Simulation summary

## MoO3 (molybdic anhydride) [Pc]
r2SCAN, of the electrons alone results
refractive index: 2.290
birefringence: 0.254
experiment: MoO3 (Pnma): refractive index 2.3

## CaAs2O6 [P-31m]
r2SCAN with independent particles and G0W0's gap results
high-frequency dielectric constant ε_∞ in the independent-particle approximation: 3.12
Abbe number V_d: 70.6
polarization anisotropy of the absorption onset: 0.02 eV
α(230 nm): 0.00 per μm

## Rb3NbO4 [Pmn2_1]
r²SCAN results
high-frequency dielectric constant: 2.47
lowest Γ-point optical vibrational wavenumber: 35 cm⁻¹
highest optical phonon frequency for q → 0 including the nonanalytic term: 812 cm⁻¹
mean polar phonon frequency: 132 cm⁻¹

## Ba2MgGa3 [Cm]
r²SCAN results
width of the photon-energy interval showing hyperbolic behaviour: 0.00 eV
C*: 3
CIELAB lightness: 79
CIELAB a*: 0.00
b* color value (+ yellow, − blue): -3
minimum plasma energy over polarizations: 2.69 eV

## CuReN2 [P6_3/mmc]
r²SCAN results
heat of formation: -0.17 eV/atom

## h-BN [P63/mmc]
r2SCAN+D4 results
net magnetization: 0.00 Bohr magnetons per atom

## Zn2VN3 [Cmc21], temperature: 300, grain: 20
r²SCAN results
largest eigenvalue of κ_lat (r2SCAN, phonon BTE, T = 300 K): 26.96 W/m-K
r2SCAN-BTE orientationally averaged lattice thermal conductivity at 300 K in the isotopically pure limit: 26.80 W/m-K
proportion of heat-carrying phonon scattering due to four-phonon interactions in an r2SCAN BTE calculation at 300 K: 6 %
phonon mean free path at 50% cumulative lattice thermal conductivity at 300 K (BTE, r2SCAN): 255.9 nm

## Li2MgSiS4 [I-42m]
HSE06 results
calculated lowest direct bandgap: 4.53 eV

## YNi2ScO6 [R3]
r²SCAN results
net magnetization: 0.20 Bohr magnetons per atom

## Tl2NiMnO6 [R3], start: HSE06
DFT (HSE06) results
HSE06 generalized Kohn–Sham gap underlying the G₀W₀ calculation: 1.83 eV

## Ga2Al4O9 [C2/c], temperature: 300, bands: hse06, carriers: holes, doping: 19
r2SCAN's bands fitted to HSE06's (with spin-orbit coupling) results
HSE06+SOC band gap of the bands used: 6.40 eV

## Pr2Ta2O7Cl2 [C2/m]
r²SCAN results
remark: without LO-TO splitting
ω_max(Γ): 852 cm⁻¹

## ordered LiMg0.5Hg0.5Sb [I-42d]
r2SCAN, averaged at 300 K results
average hole effective mass: 0.37 m0

## Cr2O3 [R-3c]
r2SCAN+U+rVV10 results
heat of formation: -2.39 eV/atom
experiment: formation enthalpy -1141 kJ/mol (trigonal)

## BeGa4As4Te [R3m]
r²SCAN results
ρ_calc: 5.22 g/cm^3
decomposition energy (negative if stable): 10 meV per atom
atomisation energy per atom: 3.34 eV/atom

## CsRh2As2 [I4/mmm]
r²SCAN results
phonon-limited resistivity at 300 K along the most conductive direction (r2SCAN): 16.22 μΩ-cm

## Na2Si2O5 [Pbcn]
r2SCAN+rVV10 results
heat of formation: -2.75 eV/atom
experiment: formation enthalpy -589.22 kcal/mol (α, 298 K, form stable above 951 K)

## NaCuP [P6_3/mmc]
r2SCAN+rVV10 results
heat of formation: -0.30 eV/atom

## TiAu4 [I4/m]
r²SCAN results
ρ_calc: 16.37 g/cm^3
density of states at the Fermi level: 0.45 per eV per atom

## Mg2PbXe [R-3m]
HSE06 with spin-orbit coupling results
calculated energy band gap: 0.00 eV

## LaRh2P2 [P4/nmm]
time-dependent LDA results
energy of the dominant peak in the electron energy-loss spectrum from time-dependent DFT: 26.2 eV

## Sr(ClO2)2 (strontium chlorite) [C2/m]
r2SCAN+rVV10 results
calculated energy band gap: 3.10 eV

## P4S3 (tetraphosphorus trisulfide) [R3m]
r2SCAN+rVV10 results
volume per atom: 24.1 A^3/atom
experiment: P4S3 (Pnma): volume 24.29 Å³/atom (diffraction)

## Ge2ON2 [Cmc2_1]
r2SCAN+D4 results
ρ_calc: 4.61 g/cm^3
decomposition energy (negative if stable): 21 meV per atom